Calculated properties

At the r²SCAN level, GaBSi4Sb2 (I-4, tetragonal) shows a volume of 21.3 Å³ per atom.
According to LDA (VWN), Ga2AlN2P (Imm2) (remark: doubtful: the gap is so narrow that the bands may be crossed or inverted) has a calculated band gap of 0.13 eV.
At the HSE level, Pb4SSe2Te (R-3m, rhombohedral) (R3m order with 40% unlike pairs) shows a density of 7.970 g/cm³ and a mean distance to the nearest neighbour of 3.076 Å.
According to r²SCAN, Zr2Nb2CN3 (Imm2, orthorhombic) has a density of states within about 0.2 eV of the Fermi level of 0.461 states/eV per atom.
At the GGA-PBEsol level, Ag2CdGeTe4 (I-42m) (-1.5% uniaxial strain along [100]) shows a calculated band gap of 0.00 eV.
At the MACE-MPA-0 (machine-learned potential) level, Ta3Ti3Ir2 (R32, rhombohedral) shows a formation energy of -0.50 eV per atom.
According to SevenNet-l3i5 (machine-learned potential), Cu3Pt3NiSn (Amm2, orthorhombic) has a lowest optical phonon at the zone centre (negative if imaginary) of 64.59 cm⁻¹.
At the MACE-MPA-0 (machine-learned potential) level, HfCoNiSi2 (Cccm, orthorhombic) (remark: without LO-TO splitting) shows a highest zone-center phonon frequency of 479 cm⁻¹.
At the r²SCAN level, Pb5S2SeTe2 (I4mm, tetragonal) (at 0.5 GPa) shows a hole mass (harmonic mean over directions) of 0.308 m_e.
At the TASK level, HfZr2SSe5 (P3m1) shows a calculated smallest direct gap of 1.642 eV.
According to MVS, GdPdGa (P-62m, hexagonal) has a density of states within about 0.2 eV of the Fermi level of 0.632 states/eV per atom, a spin polarisation near the Fermi level of 1.06 % and a largest spin moment on one atom of 6.865 μB.
According to GGA-PBEsol, Al2FeCu2 (I4/mmm, tetragonal) has a density of 6.614 g/cm³, a mean distance to the nearest neighbour of 2.471 Å, a lattice constant a of 2.899 Å, a lattice constant c of 14.15 Å and a mean distance from the Fe site to its 14 nearest neighbours of 2.630 Å.
At the DFT-LDA level, Ga2SbPAs2 (Imm2) (on the lattice of Ga2AlPAs2) shows a density of states within about 0.2 eV of the Fermi level of 0.402 states/eV per atom.
According to GGA-PBEsol, Ga2Sc3N5 (I4/mmm) has a volume of 10.6 Å³ per atom.
Experimentally, unstrained C8H14O4 (P1) has a volume of 8.53 Å³/atom (296 K, diffraction). At the r2SCAN+D3(BJ) level, C8H14O4 (P1) (-1% biaxial strain in the (010) plane) shows a volume of 8.0 Å³ per atom.
According to r²SCAN, NbV3Ge8 (Immm, orthorhombic) has a volume of 15.0 Å³ per atom.
According to rVV10, Xe (xenon) (P6_3/mmc, hexagonal) (at 4.5 GPa) has a mean electron effective mass of 0.28 electron masses.
According to HSE06+D3(BJ), ZrSn3S6Te2 (P3m1) (remark: doubtful: it includes the strain energy of another functional's geometry) has a formation energy of -0.70 eV per atom.
At the PBEsol+DMFT level, VPd5 (Cmmm) (-2.4% biaxial strain in the (100) plane) shows a largest lasting moment of a d shell in the paramagnet of 1.062 μB, a largest instantaneous moment of a d shell of 2.148 μB and a mass enhancement of the quasiparticles of 1.648.
At the PET-MAD-S 1.6 (machine-learned potential) level, Hf2NbVN4 (P-1, triclinic) (P-1 order with 80% unlike pairs) shows a bulk modulus of 248 GPa.
At the PET-OMAD-S (machine-learned potential) level, PbCdSnS3 (P3m1, trigonal) shows a volume of 22.9 Å³ per atom.
According to HSE, RaAs2O6 (P-31m) (+2.4% uniaxial strain along [1-100], other dimensions held) (remark: doubtful) has a hole mass (harmonic mean over directions) of 2.006 m_e.
At the HSE level, Al2InAs3 (Cmc2_1, orthorhombic) (-0.75% uniaxial strain along [001]) shows a lattice constant a of 12.32 Å, a lattice constant b of 7.119 Å, a lattice constant c of 6.691 Å, a density of 4.453 g/cm³, a mean distance to the nearest neighbour of 2.484 Å and a shortest distance from In to its first shell of neighbours of 2.630 Å.
According to r²SCAN, Rb2NiF5 (P4/mmm) (spins alternating (110) planes) has a volume of 17.9 Å³ per atom.